First-principles data

DFT-PBEsol predicts that K₃NaP₂O₆F₂ (P3̄m1) has a calculated largest Eg near the Fermi energy of 4.629 eV and a calculated electronic gap between occupied and empty levels of 4.629 eV.

DFT-HSE06 predicts that the Heᵢ× defect in LiVF₆ (C2/m) (32-atom host supercell) has a calculated largest Eg near the Fermi energy of 4.886 eV and a calculated electronic gap between occupied and empty levels of 4.886 eV.

DD-RSH-CAM gives Mg₂ZnO₃ (Cmmm) a calculated largest Eg near the Fermi energy of 6.093 eV and a calculated electronic gap between occupied and empty levels of 6.093 eV.

DFT-HSE06 predicts that the V(O)× defect (site 2 of 4) in NaLaNiWO₆ (P2₁/m) (40-atom host supercell) has a calculated largest Eg near the Fermi energy of 1.484 eV, a calculated electronic gap between occupied and empty levels of 0.401 eV, a net spin magnetisation per cell of 6 μ_B and a maximum spin magnetic moment on a single atom of 1.738 μ_B.

r²SCAN+rVV10 gives the V(S)× defect (next to 3 Mg and 3 Pb) in MgPb₂S₂Se (P3m1) (24-atom host supercell) (remark: doubtful) a calculated largest Eg near the Fermi energy of 0.479 eV.

DFT-HSE06 predicts that a neutral Y vacancy in BaY2O4 (Cmcm) (28-atom cell) has a calculated largest Eg near the Fermi energy of 2.410 eV, a calculated electronic gap between occupied and empty levels of 1.433 eV, a net spin magnetisation per cell of 3 μ_B and a maximum spin magnetic moment on a single atom of 0.875 μ_B.

HSE12 gives the V(Ag)× defect in Ca₂AgO₆At (R3) (40-atom host supercell) (remark: doubtful) a calculated largest Eg near the Fermi energy of 0.954 eV, a calculated electronic gap between occupied and empty levels of 0.954 eV, a net spin magnetisation per cell of 1 μ_B and a maximum spin magnetic moment on a single atom of 0.155 μ_B.

DFT-r2SCAN predicts that a neutral Tl-on-Si antisite in Tl2MnSiSe4 (I-42m) (32-atom cell) (remark: not the ground state) has a calculated largest Eg near the Fermi energy of 0.632 eV and a calculated electronic gap between occupied and empty levels of 0.000 eV.

DFT-HSE06 gives the Cl(Te) defect (site 6 of 6) in Cd₃HgZn₂Te₆ (P1) (1/18 substitution) a calculated largest Eg near the Fermi energy of 1.266 eV and a calculated electronic gap between occupied and empty levels of 0.000 eV.

DFT-HSE06 predicts that LaTl₂BiSe₄ (P2/m) has a calculated largest Eg near the Fermi energy of 1.123 eV and a calculated electronic gap between occupied and empty levels of 1.123 eV.

SCAN0 predicts that BaH5O3Cl (P4/nmm) has a calculated largest Eg near the Fermi energy of 7.758 eV and a calculated electronic gap between occupied and empty levels of 7.758 eV.

DFT-HSE06 gives the Cu(Cd) defect in Ag₂CdSiSe₄ (I4̄2m) (1/4 substitution) a calculated largest Eg near the Fermi energy of 1.230 eV and a calculated electronic gap between occupied and empty levels of 0.000 eV.

DSH predicts that the Ni(Pt) defect (7-fold site) in Nb₄Pt₅Sn₅ (P1) (1/10 substitution) has a calculated largest Eg near the Fermi energy of 0.985 eV and a calculated electronic gap between occupied and empty levels of 0.985 eV.

DFT-HSE06 predicts that Cd₄Zn₄SSe₇ (Pm) has a calculated largest Eg near the Fermi energy of 1.845 eV and a calculated electronic gap between occupied and empty levels of 1.845 eV.

r²SCAN+rVV10 gives the V(Ga)× defect (site 3 of 3) in Ga₃AlN₃P (Pm) (32-atom host supercell) a calculated largest Eg near the Fermi energy of 1.189 eV and a calculated electronic gap between occupied and empty levels of 0.000 eV.

DFT-HSE06 gives the Mg(Te) defect (site 5 of 5) in In₇Te₁₀ (R32) (1/20 substitution) (remark: doubtful: a label or description may not fit the structure that was computed) a calculated largest Eg near the Fermi energy of 0.909 eV and a calculated electronic gap between occupied and empty levels of 0.909 eV.

DFT-HSE06 predicts that a neutral I vacancy in Ag2CdI4 (I-42m) (35-atom cell) (remark: doubtful: a missing or small moment may come from starting with too little spin, or none) has a calculated largest Eg near the Fermi energy of 2.138 eV and a calculated electronic gap between occupied and empty levels of 0.000 eV.

In the lab, undoped ZnMoO4 (wolframite, P2/c) shows a band gap of 3.22 eV. DFT-HSE06 predicts that the As(O) defect (2-fold site) in zinc molybdate (ZnMoO₄) (P2/c) (1/16 substitution) has a calculated largest Eg near the Fermi energy of 1.815 eV, a calculated electronic gap between occupied and empty levels of 1.815 eV and a net spin magnetisation per cell of 1 μ_B.

Experiment gives undoped MgSiP2 (chalcopyrite, I-42d) a band gap of 2.03 eV (298 K, pseudodirect, E perpendicular to c, photoconductivity). MN12-SX gives the Mo(Mg) defect in chalcopyrite magnesium silicon phosphide (1/16 substitution) a calculated largest Eg near the Fermi energy of 1.194 eV and a calculated electronic gap between occupied and empty levels of 1.194 eV.

DFT-HSE06 gives the Cs(Rb) defect in RbNaMg₂P₂ (P4mm) (1/8 substitution) a calculated largest Eg near the Fermi energy of 1.913 eV and a calculated electronic gap between occupied and empty levels of 1.913 eV.

vdW-DF3-opt1 gives the Se(O) defect in lithium niobite (LiNbO₂) (25% Se doping) a calculated largest Eg near the Fermi energy of 0.932 eV and a calculated electronic gap between occupied and empty levels of 0.932 eV.

DFT-HSE06 predicts that the N(O) defect (next to 1 V) in CaV₂O₅ (Pmmn) (1/20 substitution) (remark: not the ground state) has a calculated largest Eg near the Fermi energy of 2.910 eV, a calculated electronic gap between occupied and empty levels of 2.910 eV, a net spin magnetisation per cell of 7 μ_B and a maximum spin magnetic moment on a single atom of 0.777 μ_B.

Measurements on undoped MgSiAs2 (I-42d) find an optical gap of 1.83 eV (at an unstated temperature). HISS predicts that the Pb(Mg) defect in chalcopyrite magnesium silicon arsenide (1/10 substitution) has a calculated largest Eg near the Fermi energy of 0.897 eV and a calculated electronic gap between occupied and empty levels of 0.744 eV.

Measurements on undoped MgMoO4 (C2/m) find a band gap of 4.97 eV (single crystal, optical absorption edge). DFT-PBEsol gives the Zn(Mo) defect (site 2 of 2) in β-magnesium molybdate (1/4 substitution) (remark: doubtful: the cell isn't fully relaxed) a calculated largest Eg near the Fermi energy of 2.511 eV and a calculated electronic gap between occupied and empty levels of 0.080 eV.

DFT-HSE06 predicts that Bi substituting for Al in Al6Ge5 (R-3c) (2.78% Bi) has a calculated largest Eg near the Fermi energy of 0.412 eV and a calculated electronic gap between occupied and empty levels of 0.412 eV.

DFT-HSE06 gives Cs₁₂Na₄Pb₁₅Sb (Cm) a calculated largest Eg near the Fermi energy of 0.227 eV and a calculated electronic gap between occupied and empty levels of 0.000 eV.

DFT-HSE06 gives ordered MgSe₀.₅Te₀.₅ (R3m) a calculated largest Eg near the Fermi energy of 2.605 eV and a calculated electronic gap between occupied and empty levels of 2.605 eV.

DFT-PBEsol predicts that the As(Te) defect in CsRbHgTe (F4̄3m) (1/8 substitution) has a calculated largest Eg near the Fermi energy of 1.272 eV and a calculated electronic gap between occupied and empty levels of 0.000 eV.

DFT-HSE06 predicts that the Zn(Hg)× defect in CdHg₂ZnTe₄ (P4̄2m) (32-atom host supercell) has a calculated largest Eg near the Fermi energy of 0.931 eV and a calculated electronic gap between occupied and empty levels of 0.931 eV.

HSE06+D3(BJ) gives AlCl3 (R-3) a calculated largest Eg near the Fermi energy of 6.897 eV and a calculated electronic gap between occupied and empty levels of 6.897 eV.

DFT-HSE06 gives Ga3Al2BAs6 (P3m1) a calculated largest Eg near the Fermi energy of 0.795 eV and a calculated electronic gap between occupied and empty levels of 0.795 eV.

DFT-HSE06 gives a neutral O vacancy (5-fold site) in Na4UO5 (I4/m) (40-atom cell) a calculated largest Eg near the Fermi energy of 1.611 eV, a calculated electronic gap between occupied and empty levels of 0.851 eV, a net spin magnetisation per cell of 2 μ_B and a maximum spin magnetic moment on a single atom of 0.993 μ_B.